Computed values

ZrCoNiZn in F222, +3% biaxial strain in the (110) plane by HSE06 hybrid DFT => theoretical band gap Eg 0.0 eV
Cu3YLa2O6 in No. 12, -1.5% biaxial strain in the (001) plane by SevenNet-l3i5 (machine-learned potential) => E_strain 2.280 meV per atom, mean in-plane stress σ∥ (positive = tensile) -1.379 GPa
CoPd2K2S4 in No. 69, spins alternating (100) planes by HSE06 hybrid DFT => maximum site-projected spin moment 1.066 μ_B
Cu2BiSbS2F4 in Amm2 by r2SCAN meta-GGA => formation enthalpy -1.4 eV atom⁻¹
PdTeO3 in No. 11, -1% biaxial strain in the (001) plane by HSE06 hybrid DFT => theoretical band gap Eg 1.9 eV
BiAgBa in No. 194, +3% biaxial strain in the (11-20) plane by PBE0 (remark: doubtful: the k-points may have missed a band edge, or a crossing of bands) => theoretical band gap Eg 0.8 eV
CdSnSi2O6 in R-3 by rev-vdW-DF2 => electron band mass 1.03 mₑ
magnesium sulfide in No. 186 by DFT-LDA => hole effective mass (harmonic mean over directions) 0.664 mₑ
FeCo5 in No. 65 by HSE06 hybrid DFT => theoretical band gap Eg 0.0 eV
Cu2Y2Li in No. 127, at 4 GPa by HSE06 hybrid DFT => average volume per atom 20 Å³/atom
ordered Sn1.5Si1.5Pb in No. 156, at 2 GPa by r2SCAN meta-GGA => unit-cell edge length a 4.350 Å, lattice parameter c 14.35 Å, ρ 6.037 g/cc, average nearest-neighbor distance 2.608 Å, min. Pb–1NN distance 2.660 Å, longest Pb bond length in the first coordination shell 2.890 Å
InBa2Te4 in No. 11, +1% biaxial strain in the (001) plane by r2SCAN meta-GGA => density of electronic states g(E) within roughly 0.4 eV on either side of the Fermi level 0.082 states/eV per atom, E_strain 1.134 meV per atom, mean in-plane stress σ∥ (positive = tensile) 0.508 GPa
Sc2SbBi in No. 166 by DFT (PBEsol) => average volume per atom 25 Å³/atom
UGe3 in No. 221 by HSE06 hybrid DFT => average volume per atom 18 Å³/atom [experiment: volume = 18.60 Å³/atom (diffraction)]
CoLa2MgO6 in No. 148, +1.6% uniaxial strain along [0001], other dimensions held by r2SCAN meta-GGA => magnetic moment per atom 0.1 Bohr magnetons per atom
FeTa6Sb2 in No. 189 by MACE-MPA-0 (machine-learned potential) => formation enthalpy 0.0 eV atom⁻¹